Simulation summary

According to r2SCAN, orthorhombic TaV₂ (Cmmm) has a V/N of 15.0 Å3/atom. As measured, TaV2 (Fd-3m) has a volume of 15.29 Å³/atom (diffraction). At the r2SCAN level, rhombohedral Ti₄C₃O (R-3m) shows a V/N of 10.1 Å3/atom. According to SG4, rhombohedral Mg₂PbHg₄Se₇ (R3m) (under 1 GPa pressure) has a calculated energy band gap of 0.00 eV. According to PBE+U, orthorhombic GdAu₄In₆ (Fddd) has a unit-cell parameter a of 8.839 angstrom, a length of lattice vector b of 9.538 angstrom and a unit cell dimension c of 25.04 angstrom. According to rVV10, monoclinic MnVSe₃ (P2₁/m) (+2.25% biaxial (001) strain at constant perpendicular cell length) has a total magnetic moment per atom of 0.00 μ_B/atom. According to PBEsol, orthorhombic CuCoSnS₄ (Imma) has a Debye temperature from elastic constants of 397.4 K. According to LDA, tetragonal CSe₂ (P4₂/mnm) (under 1 GPa pressure) has a V/N of 24.1 Å3/atom. At the r2SCAN level, monoclinic CsCr₅Se₈ (C2/m) (under 0.5 GPa pressure) shows a V/N of 22.2 Å3/atom.